lithium platinate (Li2PtO3) (C2/m) by BLYP (remark: doubtful) -> hole mass (harmonic mean over directions) 4.179 m_e
RhPtZnCd (Pmmm) by DFT-PBEsol -> bulk modulus 180 GPa
dimolybdenum nitride (Mo2N) (Pmmn) by DFT-HSE06 -> formation energy -0.3 eV/atom [experimental value: Mo2N (phase not stated): formation enthalpy = -0.282 eV/atom (298.15 K, combustion calorimetry)]
Fr2MoCuI6 (Fm-3m) by DFT-PBEsol (remark: not the ground state) -> formation energy -0.8 eV/atom
ZrTa2 (Fd-3m) by DFT-HSE06 -> theoretical band gap 0.0 eV
Hg2GaAl (C2/m) by DFT-PBEsol (remark: doubtful) -> mean Fermi velocity 11.49 10⁵ m/s
Au2Sn (I4/mcm) by DFT-HSE06 (remark: doubtful: it includes the strain energy of another functional's geometry) -> formation energy 0.0 eV/atom
TiPt5 (Cmmm) by r2SCAN+rVV10 -> density of states within about 0.2 eV of the Fermi level 0.771 states/eV per atom
La3ScO (Pm-3m) by SevenNet-l3i5 (machine-learned potential) -> volume 26 Å³/atom
Ba2InO3F (P4/nmm), +1% (001) biaxial strain by PET-OMAD-S (machine-learned potential) -> energy relative to the unstrained cell 1.522 meV/atom, mean in-plane stress, positive in tension 1.387 GPa
sulfur (S) (Cmme), at 0.5 GPa by PET-OMat-S+D3(BJ) (machine-learned potential) (remark: doubtful: it relaxed to a cell whose proportions differ from the given one's by over 8%) -> lowest optical phonon at the zone centre (negative if imaginary) 55.98 cm⁻¹
zinc silicate phase II by AM05 -> volume 11 Å³/atom [experimental value: Zn2SiO4 (R-3): volume = 12.42 Å³/atom (diffraction)]